Simulation summary

LiCr₂H₆ (P4₂/mnm); r2SCAN; theoretical density: 2.63 g cm⁻³; cohesive energy (E_coh): 2.60 eV/atom
Ce2Co15Al2 (R-3m); r2SCAN; total magnetic moment per atom: 1.14 Bohr magnetons per atom
NpCoSi2 (Cmcm); r2SCAN; theoretical density: 8.98 g cm⁻³; E_hull (compound itself excluded from the hull): -33 meV per atom; cohesive energy (E_coh): 5.25 eV/atom; DOS at the Fermi level: 0.54 per eV per atom
TiNiSi-type MnCoSi; r2SCAN; maximum local magnetic moment: 3.36 μ_B; spontaneous magnetization: 1.28 T; unsigned degree of spin polarisation at EF: 1 %; lowest energy among non-FM spin configurations, referenced to FM: 77 meV per magnetic atom; vs experimental value: ordered moment 2.2 μB (for Mn, roughly, in the non-collinear state)
CoMnP2O7 (C2); r2SCAN; total magnetic moment per atom: 0.00 Bohr magnetons per atom
Tl₃GaF₆ (P2₁/c); HSE06; calculated minimum direct band gap: 4.91 eV
SrSnN2 (I-4m2); r2SCAN; total magnetic moment per atom: 0.00 Bohr magnetons per atom
NaInS₂ (P2); r2SCAN+rVV10; average volume per atom: 20.5 Å3/atom; vs experimental value: NaInS2 (R-3m): volume 20.76 Å³/atom (diffraction)
BaLaNiRuO₆ (R3); r2SCAN+U; total magnetic moment per atom: 0.00 Bohr magnetons per atom
Zr4Fe6Ge7 (Im-3m); PBEsol (remark: the magnetic order is undecided); total magnetic moment per atom: 0.10 Bohr magnetons per atom
NbIrSb (F4̄3m); PBE; average volume per atom: 20.4 Å3/atom
NiPdO₃ (R3̄); r2SCAN+rVV10; average volume per atom: 10.1 Å3/atom
LuHf2TaO8 (P2); GW (G₀W₀@r2SCAN); calculated energy band gap: 6.06 eV
LuAuO (P4/nmm); HSE06; calculated energy band gap: 0.00 eV
Rb3Na2Lu5O10 (C2/m); r2SCAN; total magnetic moment per atom: 0.00 Bohr magnetons per atom
AsN₃S₂₀Cl₄ (P1), gap: HSE06, wavelength: 589, thickness: 500; r2SCAN+D4 with independent particles and HSE06's gap, where absorption reaches 1 per μm; photon energy at which the absorption coefficient reaches 1 μm⁻¹: 2.91 eV